Compound & Space group & lab value & Theory & Remark & Result \\
\hline
perovskite GeO3Sr & - & - & B3LYP & - & single-crystal elastic constant C33 299 GPa; single-crystal elastic constant C44 154 GPa; single-crystal elastic constant C66 154 GPa \\
Ag2Gd & I4/mmm & - & RPBE & - & ΔH_f -0.29 eV/atom \\
C15 ZrMo2 & Fd-3m & a = 7.53 Å (MgCu2 type, 68 wt% Mo alloy annealed at 1350 C for 150 h) & BEEF-vdW & - & unit-cell parameter a 7.620 Å \\
CoCr2O4 spinel & - & band gap 2.5 eV (single crystal, 10 K, optical conductivity onset from reflectivity) & AM05 & - & computed electronic band gap 0.07 eV \\
GdAl2 & Fd-3m & - & vdW-DF3-opt2 & - & m_spin(Gd) 7.14 μB \\
Pd & - & bulk modulus 193.06 GPa (cubic, 298 K) & r²SCAN+D3 & - & bulk modulus K 197 GPa \\
c-O2Zr & - & zone-centre TO phonon 354 cm⁻¹ (fluorite) & revPBE & - & TO phonon frequency at Γ 203 1/cm \\
B2 MgAg & Pm-3m & bulk modulus 66 GPa & PBEsol, Reuss's bound at 300 K, on the crystal relaxed again in that & - & bulk modulus K 67 GPa \\
Mg2GeSe4 & Pnma & - & r²SCAN+D3 & - & ΔH_f -1.00 eV/atom \\
weissbergite (S2SbTl) & P-1 & - & r²SCAN-L & - & ΔH_f -0.43 eV/atom \\
C15 Ir2Nd & - & volume 18.33 Å³/atom (diffraction) & RPBE & - & mean atomic volume 19.3 Å3/atom \\
Ca2CuO3 & Immm & - & PBE & in its own antiferromagnetic order & total magnetic moment per atom 0.00 Bohr magnetons per atom \\
AlB2-type B2Nb & - & a = 3.09, c = 3.31 Å (C32) & RPBE & - & unit-cell parameter a 3.124 Å; lattice parameter c 3.341 Å \\
Ni3Sn4 & C2/m & - & r²SCAN0 & - & bulk modulus K 125 GPa \\
farringtonite Mg3O8P2 & P2_1/c & - & HSE06 & - & computed electronic band gap 7.09 eV \\
alpha-O3SiSr & C2/c & volume 14.87 Å³/atom (293 K, diffraction) & r2SCAN & - & mean atomic volume 14.9 Å3/atom \\
HgTe & F-43m & shear modulus 14.6 GPa (290 K, Hill average from single-crystal stiffnesses), Young's modulus 39.4 GPa (290 K, Hill average from single-crystal stiffnesses), Poisson's ratio 0.344 (isotropic average of measured elastic constants), C11 53.6 GPa (zinc blende, 300 K), C12 36.6 GPa (zinc blende, 300 K) & revPBE & - & G (polycrystalline average) 12.7 GPa; isotropic Young's modulus 33.4 GPa; ν (polycrystalline) 0.313; single-crystal elastic constant C11 39.5 GPa; single-crystal elastic constant C12 24.9 GPa; single-crystal elastic constant C13 24.9 GPa \\
chalcopyrite As2CdSn & - & a = 6.092 Å (chalcopyrite, X-ray diffraction) & LDA & - & unit-cell parameter a 6.038 Å; lattice parameter c 11.890 Å \\
Ba2CuTeO6 & C2/m & - & r²SCAN+D4 & the highest of several in any direction; with HSE06's ε∞ & longitudinal optical phonon frequency at the Γ point 728 1/cm \\
alpha-OSn & P4/nmm & volume 18.13 Å³/atom (296 K, diffraction) & vdW-DF2 & - & mean atomic volume 21.6 Å3/atom \\
C14 Fe2Ta & - & a = 4.82 Å (hP12) & r²SCAN+D4 & - & unit-cell parameter a 4.854 Å; lattice parameter c 7.892 Å \\
Al2Ca3O12Si3 garnet & - & - & r2SCAN & - & E_coh 6.39 eV/atom \\
ISSc & Pmmn & - & r2SCAN & - & E_coh 4.63 eV/atom \\
CsHgSe3Y & Cmcm & - & HSEsol & - & ΔH_f -1.45 eV/atom \\